Calculated properties

Compound; Symmetry; System; Functional; Average volume per atom [Å³ per atom]; expt.
TaCo2; Fd-3m; -; PET-OMat-S (machine-learned potential); 12.6; volume 12.59 Å³/atom (diffraction)
Al₂Co₂Ti; I4mm, tetragonal; -1% strain applied along the [100] axis; PBEsol; 12.4; -
Zr2Nb2Si3Ge; Pm; -; PET-MAD-S 1.6 (machine-learned potential); 16.6; -
CoFeNi₂; Fm3̄m, cubic; -; PBEsol; 10.8; -
AsLi₂O₆Ta; R3, rhombohedral; -; MACE-MPA-0+D3(BJ) (machine-learned potential); 10.4; -
ordered Ga₁.₅Al₀.₅O₃; Cm, monoclinic; (100) biaxial strain, ε = -0.5%; GFN1-xTB (tight binding); 11.0; -
cubic CdSe; F4̄3m, cubic; -; LDA; 26.9; CdSe (P63mc): volume 28.05 Å³/atom (diffraction)
HfPtSi₂; Pmn2₁, orthorhombic; -; PBE; 15.7; -
ordered Cd₀.₅Zn₀.₅Te; P4̄m2, tetragonal; (001) biaxial strain, ε = -3%; revTPSS; 30.6; -
CdSnPAs; R3m; -0.8% uniaxial strain along [0001]; PBE+D3; 27.6; -
PtS₄Zr; P2/m, monoclinic; (100) biaxial strain, ε = -1%; PBE+D3(BJ); 19.4; -
LaTeCl; P4/nmm; -1.2% uniaxial strain along [110]; r2SCAN; 28.6; -